Compound, Space group, Method, Equilibrium volume V0 within the random phase approximation (RPA) [A^3/atom], lab value
HfGeTe, P4/nmm, the RPA on the volume (on r²SCAN's orbitals), 20.99, volume 21.22 Å³/atom (diffraction)